First-principles data

When the (10-10) facet of trigonal CrFe3Sb4 in P-3m1 (film thickness 3.4 Å) is calculated with TM, the net spin moment is 1.40 μB per atom.

We ran PBEsol+SOC on orthorhombic Co3Ni5 in Cmmm and found that its net spin moment is 1.02 μB per atom.

We ran GGA-PBEsol on the (001) surface of InNiO3 in Pnma (5.1 Å film) and found that its net spin moment is 0.20 μB per atom.

We ran GGA-PBEsol on the (100) facet of monoclinic Fe5Ni7 in C2/m (film thickness 15.8 Å) and found that its net spin moment is 1.51 μB per atom.

We ran r²SCAN on MnRh6Cd4In in Amm2 and found that its net spin moment is 0.39 μB per atom.

We ran r²SCAN on the (001) facet of cubic Ti4SnTe8 in F-43m (film thickness 16.9 Å) and found that its net spin moment is 0.26 μB per atom.

We ran r2SCAN+rVV10 on monoclinic MnPtSe2S2 in P2/m (remark: not the ground state) and found that its net spin moment is 0.50 μB per atom.

We ran MS0 on tetragonal GdScGe in I4/mmm and found that its net spin moment is 2.66 μB per atom. As measured, it has a saturation moment per atom of 2.467 μB (magnetization at 70 kOe).

We ran optB88-vdW on the (010) facet of orthorhombic Mn2Co3Al in Cmmm (film thickness 17.8 Å) and found that its net spin moment is 1.36 μB per atom.

When rhombohedral KPrO2 in R-3m is calculated with GGA-PBEsol, the net spin moment is 0.50 μB per atom.

When monoclinic CoNi4 in C2/m is calculated with vdW-DF2, the net spin moment is 0.82 μB per atom.

When tetragonal MnAu2Ag in I-4m2 is calculated with GGA-PBEsol, the net spin moment is 1.05 μB per atom.

We ran BEEF-vdW on the (11-20) facet of hexagonal CoNi in P-6m2 (film thickness 3.7 Å) and found that its net spin moment is 1.31 μB per atom.

We ran DFT-LDA on the (110) surface of TiAu2Al in P4/mmm (8.6 Å film) and found that its net spin moment is 0.25 μB per atom.

We ran r²SCAN on the (11-20) facet of hexagonal Mn2IrN in P-6m2 (film thickness 9.2 Å) (remark: doubtful: the cells may be in different spin or electronic states, so their differences needn't come from the stated change) and found that its net spin moment is 1.26 μB per atom.

When a 2D form of monoclinic MnGeS4 in C2/m (2 ML) is calculated with rVV10, the net spin moment is 0.47 μB per atom.